Computed values

compound; symmetry; case; theory; remark; result; measured
SiO₂ (silicon(IV) oxide); Pna2₁; (010) surface, 10.7 Å thick film; HSE06@PBE; -; theoretical min. direct gap 5.595 eV; bulk SiO2 (P42/mnm): optical gap 8.75 eV (single crystal, 290 K, optical absorption threshold)
Ag2TaNbO6; R3; -; DFT-PBEsol; -; "mass per unit volume 8.116 g/cm^3; mean distance to the closest neighbouring atom 2.017 Å; lattice parameter a 5.478 Å; lattice parameter c 13.83 Å; average distance d_avg from Ag to the 6 nearest atoms 2.562 Å"; -
Sn4SeS3; Pm; sheet, 1 layer; rev-vdW-DF2; doubtful; valence band maximum below the vacuum level 4.47 eV; -
CoNiSi₂ (cobalt nickel silicide); Pmm2; (110) surface, 8.6 Å thick film; DFT-PBE; doubtful: it includes the strain energy of another functional's geometry; surface formation energy 1.34 J m-2; -
Pb₆SSe₂Te₃(010) surface; C2/m; 13.2 Å thick film; DFT-PBEsol; -; theoretical band-gap energy 0.69 eV; -
ordered W₀.₅Mo₀.₅S₁.₂₅Se₀.₇₅; Cm; isolated sheet, 2L; PET-MAD-S 1.6+D3(BJ) (machine-learned potential); -; cleavage energy 0.51 J m-2; -
Li₂ZrN₂ (lithium zirconium nitride); P3̄m1; (101̄1) surface, 10.0 Å thick film; DFT-PBE; -; valence band maximum below the vacuum level 3.58 eV; -
Cu₂ZnPbS₄ (copper zinc lead sulfide); I4̄; -; PBE+D3; doubtful: the average over energy may be far from the value at the Fermi level itself, and can even change the other way; DOS within ~0.4 eV of EF 0.346 states/eV per atom; -
NbZrCN(110) surface; P4/mmm; 9.0 Å thick film; DFT (LDA); -; electron work function 3.35 eV; -
Ti₂WSi₆ (titanium tungsten silicide); C222; Zr dopant on a Ti site, 1-in-8 replacement; DFT-PBEsol; -; DOS within ~0.4 eV of EF 0.299 states/eV per atom; -
chalcopyrite silver gallium disulfide(110) surface; -; 4.1 Å thick film; PBE0@PBE; -; theoretical band-gap energy 4.30 eV; bulk AgGaS2 (I-42d): band gap 2.6 eV
ordered Cd₀.₂Zn₀.₈Te; R3m; -; PET-OMAD-S (machine-learned potential); -; "modulus of rigidity (Hill average) 20.61 GPa; isotropic Young's modulus in the Voigt–Reuss–Hill (VRH) scheme 53.85 GPa; elastic tensor component C11 77.16 GPa; elastic tensor component C12 31.58 GPa; elastic tensor component C13 28.23 GPa; elastic tensor component C33 86.77 GPa"; -
NbMoN₂ (niobium molybdenum nitride); P6̄m2; (112̄0) surface, 7.3 Å thick film; DFT-PBE; -; DOS within ~0.2 eV of EF 0.407 states/eV per atom; -
PdNiGe (palladium nickel germanide); Amm2; -; MACE-MPA-0 (machine-learned potential); -; cell volume per atom 13.9 A^3/atom; -
C15 Be₂Cu; -; Pd dopant on a Cu site, 6.25% Pd substitution; DFT-PBE; -; DOS within ~0.4 eV of EF 0.161 states/eV per atom; -
Ni₉Al₂Ge (nickel aluminum germanide); P3̄m1; -; SevenNet-l3i5 (machine-learned potential); -; lowest zone-centre optic mode frequency (negative when imaginary) 95.84 cm⁻¹; -